| compound | space group | experimental value | functional | cell volume per atom [Å³ per atom] |
|---|---|---|---|---|
| Ti | Im-3m | volume = 17.68 Å³/atom (298 K, diffraction) | revPBE | 17.7 |